Computed values

At the r²SCAN level, HfNa₂Si₂O₇ (P1̄, triclinic) shows an electron density of states mass of 0.51 m_e, an effective density of conduction states at 300 K of 9e+18 per cm³, a distance to the next conduction band of 0.92 eV, a hole mass of 3.6 m_e, a hole density of states mass of 4.3 m_e and an effective density of valence states at 300 K of 2.2e+20 per cm³.
According to r²SCAN+rVV10, C2H5ClN4 (P21/c) has a formation energy of -0.1 eV per atom.
At the r²SCAN level, InMoZr₆ (R3̄, rhombohedral) shows a states at the Fermi level of 0.96 per eV per atom.
At the r²SCAN level, ScMoB4 (Immm) shows a bulk modulus of 256 GPa.
According to HSE, Sr2ZnGe2O7 (P-421m) has a computed least direct gap of 5.03 eV and a computed band gap with spin-orbit coupling of 5.03 eV. In the lab, it shows a band gap of 4.31 eV (powder, 295 K, diffuse reflectance).
According to r²SCAN, Al₂BiLaO₆ (Imm2, orthorhombic) has a mean Bader charge (La) of 2.17 e, a mean Bader charge (Bi) of 1.94 e, a mean Bader charge (Al) of 2.59 e and a mean Bader charge (O) of -1.55 e.
At the r²SCAN level, HfZrTiRh (Imm2) shows an electrons per atom (filled shells, Hf 5d) of 2.9, a band centre from the Fermi level (filled shells, Hf 5d) of -2.19 eV, an electrons per atom (filled shells, Zr 4d) of 3.2, a band centre from the Fermi level (filled shells, Zr 4d) of -1.76 eV, an electrons per atom (filled shells, Ti 3d) of 2.9 and a band centre from the Fermi level (filled shells, Ti 3d) of -1.35 eV.
At the r²SCAN level, MgUB2O7 (Pbcm) shows a bulk modulus of 96 GPa.
According to r²SCAN, Mg12InSn3 (P4/mmm) has a mean Bader charge (Mg) of 1.18 e, a mean Bader charge (In) of -3.53 e and a mean Bader charge (Sn) of -3.56 e.
According to r²SCAN, AgCO₂ (P2₁/c, monoclinic) has a hole mass (along b) of 2.1 m_e, a hole mass (at 19° from the normal to the ab plane) of 3.5 m_e and a hole mass (at 19° from a) of 5.3 m_e.
At the r²SCAN+rVV10 level, La2YSb2 (P4/mbm) shows a magnetic moment of 0.2 μB per atom.
According to r²SCAN+rVV10, Rb₂TeBr₂Cl₄ (I4/m, tetragonal) has an electron effective mass of 0.63 electron masses.